{"formula": "LaUIr2", "sg": "R-3m", "xc": "DFT-PBE", "magnetic moment per atom [μ_B/atom]": 0.29}
{"formula": "Lu2IrGe2", "sg": "C2/m", "xc": "DFT-r2SCAN", "volume [A^3/atom]": 19.5}
{"formula": "W3MoB2", "sg": "Cmmm", "case": "non-spin-polarized", "xc": "DFT-r2SCAN", "shear modulus G [GPa]": 171, "Young's modulus of elasticity [GPa]": 438}
{"formula": "CsBaBiPoO6", "sg": "F-43m", "xc": "DFT-HSE06", "volume [A^3/atom]": 16.3}
{"formula": "Cs2Co2O5", "sg": "Aea2", "xc": "r2SCAN+U", "density [g/cm3]": 3.99}
{"formula": "Lu2Y2Pu", "sg": "R-3m", "xc": "DFT-PBE", "volume [A^3/atom]": 30.1}
{"formula": "Rb2Mo7O22", "sg": "P1", "xc": "DFT-r2SCAN", "magnetic moment per atom [μ_B/atom]": 0.00}
{"formula": "K2FeSe2", "sg": "Ibam", "xc": "r2SCAN+rVV10", "density [g/cm3]": 3.43, "formation energy ΔE_cp relative to the most competing phases [meV/atom]": 5, "E_coh per atom [eV atom⁻¹]": 3.48}
{"formula": "Mg2CoWO6", "sg": "R3", "xc": "r2SCAN+U", "site magnetic moment (max.) [Bohr magnetons]": 2.59, "spontaneous magnetization [T]": 0.00, "min(E_non-FM) − E_FM [meV per magnetic atom]": -9}
{"formula": "Cu2MnSiTe4", "sg": "I-42m", "xc": "DFT-r2SCAN", "calculated minimum direct energy gap [eV]": 0.66}
{"formula": "NiMn2Se3", "sg": "P63/mcm", "xc": "DFT-r2SCAN", "magnetic moment per atom [μ_B/atom]": 0.00}
{"formula": "K2Ti3O7", "sg": "P21/m", "xc": "r2SCAN+rVV10", "shear modulus G [GPa]": 42, "Young's modulus of elasticity [GPa]": 110}
{"formula": "LaIrSi2", "sg": "Cmcm", "xc": "DFT-r2SCAN", "formation energy from the elements [eV atom⁻¹]": -1.01}
{"formula": "LaRhTl5", "sg": "P4/mmm", "xc": "DFT-r2SCAN", "bulk modulus [GPa]": 63}
{"formula": "Cs3MoO3", "sg": "R-3", "case": "element: Mo", "xc": "r2SCAN, with a core hole", "mean Mo 3d5/2 BE (with core hole) [eV]": 229.11, "range of Mo 3d5/2 core-level binding energies across sites [eV]": 0.00}
{"formula": "Ca2V2O7", "sg": "C2/m", "xc": "DFT-r2SCAN", "shear modulus G [GPa]": 32, "Young's modulus of elasticity [GPa]": 84}
{"formula": "FeNiBe2Si", "sg": "I4mm", "xc": "DFT-r2SCAN", "magnetic moment per atom [μ_B/atom]": 0.00}
{"formula": "Bi5Se2S3I5", "sg": "Cm", "xc": "r2SCAN+D4", "calculated band gap [eV]": 2.00, "observed": "BiS0.6Se0.4I (alloy, Pnma): smallest direct gap 1.48 eV (film, doped, UV-vis-NIR diffuse reflectance)"}
{"formula": "CsCrS2", "sg": "P-1", "xc": "DFT-r2SCAN", "density [g/cm3]": 3.35, "formation energy ΔE_cp relative to the most competing phases [meV/atom]": 53, "E_coh per atom [eV atom⁻¹]": 3.67}
{"formula": "CsAgO", "sg": "I4/mmm", "xc": "DFT-r2SCAN", "density [g/cm3]": 5.23, "E_coh per atom [eV atom⁻¹]": 3.00, "observed": "CsAgO (KAgO type, I-4): density 5.26 g/cm³ (X-ray density)"}
{"formula": "NbBr4", "sg": "C2/m", "xc": "r2SCAN+rVV10", "density [g/cm3]": 4.77, "formation energy ΔE_cp relative to the most competing phases [meV/atom]": -13, "E_coh per atom [eV atom⁻¹]": 3.60, "observed": "NbBr4 (orthorhombic): density 4.77 g/cm³ (X-ray density)"}
{"formula": "Y2C3", "sg": "I-43d", "xc": "DFT-r2SCAN", "volume [A^3/atom]": 14.0}
{"formula": "LuCuAl2", "sg": "Cmcm", "xc": "DFT-r2SCAN", "magnetic moment per atom [μ_B/atom]": 0.00}
{"formula": "BaAg2SiTe4", "sg": "I-42m", "xc": "HSEsol", "formation energy from the elements [eV atom⁻¹]": -0.64}